Calculated properties

We ran WC on CsBC (P63/mmc) and found that its calculated E_gap is 0.0 eV. When ordered In1.5Al0.5S3 (Cm, No. 8) (at 4 GPa) is calculated with rVV10, the V/N is 21 Å^3/atom. When ordered InP0.5Sb0.5 (P3m1, No. 156) is calculated with PET-MAD-S 1.6 (machine-learned potential), the V/N is 30 Å^3/atom. We ran HISS+SOC on Ga3P2Sb (P3m1) and found that its calculated lowest direct band-gap energy E_dir is 0.551 eV. When Ga3P2Sb (alloy, F-43m) is measured, the band gap is 1.65 eV (film). We ran DFT (r2SCAN) on Pb4SnSe2Te3 (R3m, No. 160) (-4.5% equibiaxial strain in (0001)) and found that its V/N is 31 Å^3/atom. When Al6PAs5 (P-4m2, No. 115) is calculated with hybrid DFT (HSE06), the calculated lowest direct band-gap energy E_dir is 2.122 eV. When Ca3Tl3SeS2Cl3 (Cm, No. 8) is calculated with r²SCAN+rVV10, the V/N is 28 Å^3/atom. We ran DFT (LDA) on HfZr2SSe5 (Cm, No. 8) (remark: doubtful: it includes the strain energy of another functional's geometry) and found that its ΔH_f is -1.4 eV/atom. When CaMg6In2 (P4/mmm, No. 123) is calculated with DFT (r2SCAN), the density of electronic states g(E) within roughly 0.2 eV on either side of the Fermi level is 0.385 states/eV per atom. When AgAl7 (P4/mmm, No. 123) is calculated with LDA+SOC, the calculated E_gap is 0.0 eV. When CoPt2Ni (C2/m) is calculated with DFT (r2SCAN), the density of electronic states g(E) within roughly 0.4 eV on either side of the Fermi level is 0.779 states/eV per atom, the spin polarization P close to the Fermi level is -57.09 % and the largest local spin magnetic moment μ_spin is 2.212 Bohr magnetons. We ran hybrid DFT (HSE06) on BSi2As (I-42d, No. 122) (+0.75% equibiaxial strain in (001)) and found that its calculated E_gap is 0.6 eV. When AuCu3O2 (P2, No. 3) is calculated with hybrid DFT (HSE06), the conduction-band effective mass is 1.14 m₀. We ran DFT-PBEsol on Pd5GaP (P4/mmm) and found that its ΔH_f is -0.6 eV/atom. When MgIn2GeN4 (I-42m, No. 121) (-1% equibiaxial strain in (100)) is calculated with PET-OMAD-S (machine-learned potential), the V/N is 13 Å^3/atom. We ran hybrid DFT (HSE06) on CsKGeCl6 (F-43m) and found that its wavenumber of the lowest-lying optical phonon at the Brillouin zone centre (negative if imaginary) is 33.36 cm^-1. When NbWMoC3 (Cm, No. 8) is calculated with DFT-PBEsol, the V/N is 11 Å^3/atom. When Ta3Mo3Al2C4 (P-3m1, No. 164) is calculated with PET-OMat-S (machine-learned potential), the V/N is 13 Å^3/atom. When CdI2-type SiS2 (uniaxially strained by +2.25% along [11-20]) is calculated with PET-OMAD-S+D3(BJ) (machine-learned potential), the V/N is 17 Å^3/atom. In the lab, unstrained SiS2 (I-42d) shows a volume of 21.34 Å³/atom (diffraction). When AgC2N3 (Pnma) (-1% uniaxial strain along [001]) is calculated with DFT (r2SCAN), the d_max from C to its first coordination shell is 1.288 Å and the average lateral strain is 0.374 %. We ran DFT-PBEsol on SrSb2SnO6 (R3, No. 146) (uniaxially strained by +3% along [0001]) (remark: without LO-TO splitting) and found that its maximum zone-center phonon frequency (no LO-TO splitting) is 660 cm^-1. When Mg2Hg2Se3Te (P3m1, No. 156) (-1% equibiaxial strain in (0001)) is calculated with DFT (r2SCAN), the perpendicular strain ε_⊥ along the (0001) normal is 0.840 %. When Rb2ZnGeTe4 (I-42m, No. 121) is calculated with DFT-PBEsol, the elastic stiffness coefficient c13 is 8.15 GPa, the elastic stiffness coefficient c33 is 52.27 GPa, the elastic stiffness coefficient c44 is 6.87 GPa, the ν_H is 0.285, the polycrystalline P-wave velocity is 2.489 km/s and the polycrystalline transverse sound velocity is 1.364 km/s. When GaAg3 (P-6m2, No. 187) (with the lattice vectors of AuAg3) is calculated with MS-PBEl (remark: doubtful), the ⟨v_F⟩ is 11.43 10⁵ m/s. We ran EV93 on CuPbAsO4 (P-1, No. 2) (+1.5% equibiaxial strain in (001)) and found that its calculated lowest direct band-gap energy E_dir is 2.240 eV. When ordered In0.6Al0.4P (I-4m2, No. 119) is calculated with DFT-PBEsol, the polycrystalline transverse sound velocity is 3.052 km/s and the Debye temperature derived from elastic moduli is 355.1 K. When Ba2AuO2Cl (R-3m, No. 166) is calculated with PET-MAD-S 1.6 (machine-learned potential), the elastic stiffness coefficient c44 is 10.07 GPa, the ν_H is 0.362, the polycrystalline P-wave velocity is 3.277 km/s, the polycrystalline transverse sound velocity is 1.523 km/s and the Debye temperature derived from elastic moduli is 172.0 K. We ran r²SCAN+D3(BJ) on CSe2 (Cmce) (at 4.5 GPa) (remark: without LO-TO splitting) and found that its maximum zone-center phonon frequency (no LO-TO splitting) is 1311 cm^-1. When M'-GdTaO4 (-2% equibiaxial strain in (001)) is calculated with hybrid DFT (HSE06), the largest local spin magnetic moment μ_spin is 6.940 Bohr magnetons, the energy difference ΔE with respect to the unstrained lattice is 8.975 meV atom⁻¹ and the ⟨σ_∥⟩ (tension positive) is -5.864 GPa. When Na4H2O2BrCl (Pm, No. 6) (uniaxially strained by -2% along [010]) is calculated with DFT (LDA), the V/N is 15 Å^3/atom. When Y2PtCuAl4 (Amm2, No. 38) is calculated with hybrid DFT (HSE06) (remark: doubtful: it includes the strain energy of another functional's geometry), the ΔH_f is -0.8 eV/atom. We ran DFT-PBEsol on KLiBeTe2 (P3m1, No. 156) and found that its ΔH_f is -0.7 eV/atom.